Compound & Symmetry & experiment & Functional & Result \\
\hline
cubic MgCu4Sn & F-43m, No. 216 & - & r2SCAN & electron–phonon mass-enhancement parameter λ 0.15; partial λ of the lowest three phonon branches relative to λ_tot 35 %; superconducting transition temperature 0.00 K; superconducting Tc from anisotropic theory 0.00 K; phonon-enhanced Sommerfeld coefficient 2.3 mJ/(K² mol of formula units); N_↑(E_F) + N_↓(E_F) 0.14 per eV per atom \\
LiLaSn2 & Cmcm & - & PBEsol + spin-orbit coupling & electron–phonon mass-enhancement parameter λ 0.38; partial λ of the lowest three phonon branches relative to λ_tot 35 %; superconducting transition temperature 0.00 K; superconducting Tc from anisotropic theory 0.13 K; phonon-enhanced Sommerfeld coefficient 3.8 mJ/(K² mol of formula units); N_↑(E_F) + N_↓(E_F) 0.29 per eV per atom \\
hexagonal Ni3In2Sn & P6/mmm, No. 191 & - & PBEsol + spin-orbit coupling & electron–phonon mass-enhancement parameter λ 0.20; partial λ of the lowest three phonon branches relative to λ_tot 25 %; superconducting transition temperature 0.00 K; superconducting Tc from anisotropic theory 0.00 K; phonon-enhanced Sommerfeld coefficient 12 mJ/(K² mol of formula units); N_↑(E_F) + N_↓(E_F) 0.68 per eV per atom \\
trigonal TiNb3V8 & P3m1, No. 156 & - & r2SCAN & electron–phonon mass-enhancement parameter λ 0.66; partial λ of the lowest three phonon branches relative to λ_tot 21 %; superconducting transition temperature 4.4 K; superconducting Tc from anisotropic theory 4.3 K; critical temperature T_c estimated with McMillan's equation 4.9 K; T_c^AD 5.0 K \\
hexagonal YNiAl & P-62m, No. 189 & - & r2SCAN & electron–phonon mass-enhancement parameter λ 0.55; partial λ of the lowest three phonon branches relative to λ_tot 26 %; superconducting transition temperature 1.7 K; superconducting Tc from anisotropic theory 1.9 K; critical temperature T_c estimated with McMillan's equation 2.0 K; T_c^AD 2.0 K \\
orthorhombic ScNi4Si & Cmmm, No. 65 & - & r2SCAN & electron–phonon mass-enhancement parameter λ 0.30; partial λ of the lowest three phonon branches relative to λ_tot 24 %; superconducting transition temperature 0.00 K; superconducting Tc from anisotropic theory 0.00 K; phonon-enhanced Sommerfeld coefficient 11 mJ/(K² mol of formula units); N_↑(E_F) + N_↓(E_F) 0.60 per eV per atom \\
tetragonal ZrTaN & P4/nmm, No. 129 & - & r2SCAN & electron–phonon mass-enhancement parameter λ 0.52; partial λ of the lowest three phonon branches relative to λ_tot 27 %; superconducting transition temperature 1.9 K; superconducting Tc from anisotropic theory 4.7 K; critical temperature T_c estimated with McMillan's equation 2.3 K; T_c^AD 2.4 K \\
cubic Y4PtGa12 & Im-3m, No. 229 & - & PBEsol + spin-orbit coupling & electron–phonon mass-enhancement parameter λ 0.28; partial λ of the lowest three phonon branches relative to λ_tot 15 %; superconducting transition temperature 0.00 K; superconducting Tc from anisotropic theory 0.00 K; phonon-enhanced Sommerfeld coefficient 12 mJ/(K² mol of formula units); N_↑(E_F) + N_↓(E_F) 0.23 per eV per atom \\
MnP-type ZrTe & Pnma & - & PBEsol + spin-orbit coupling & electron–phonon mass-enhancement parameter λ 0.29; partial λ of the lowest three phonon branches relative to λ_tot 28 %; superconducting transition temperature 0.00 K; superconducting Tc from anisotropic theory 0.00 K; phonon-enhanced Sommerfeld coefficient 2.7 mJ/(K² mol of formula units); N_↑(E_F) + N_↓(E_F) 0.44 per eV per atom \\
Heusler ScPd2Sn & Fm-3m & electron–phonon coupling constant = 0.52 (polycrystal, by McMillan's formula, inverted McMillan formula from Tc and the Debye temperature), superconducting temperature = 2.25 K (by transport measurements) & PBEsol + spin-orbit coupling & electron–phonon mass-enhancement parameter λ 0.75; partial λ of the lowest three phonon branches relative to λ_tot 68 %; superconducting transition temperature 2.5 K; superconducting Tc from anisotropic theory 2.8 K; critical temperature T_c estimated with McMillan's equation 2.7 K; T_c^AD 2.8 K \\
α-MgPd3 & - & - & r2SCAN & electron–phonon mass-enhancement parameter λ 0.36; partial λ of the lowest three phonon branches relative to λ_tot 37 %; superconducting transition temperature 0.00 K; superconducting Tc from anisotropic theory 0.14 K; phonon-enhanced Sommerfeld coefficient 14 mJ/(K² mol of formula units); N_↑(E_F) + N_↓(E_F) 1.09 per eV per atom \\
tetragonal ErNi4As2 & P4_2/mnm, No. 136 & - & r2SCAN & electron–phonon mass-enhancement parameter λ 0.25; partial λ of the lowest three phonon branches relative to λ_tot 11 %; critical temperature for superconductivity with the 4f electrons treated as nonmagnetic 0.00 K; SC transition temperature including gap anisotropy in the absence of 4f moments 0.00 K; phonon-enhanced Sommerfeld coefficient 12 mJ/(K² mol of formula units); N_↑(E_F) + N_↓(E_F) 0.59 per eV per atom \\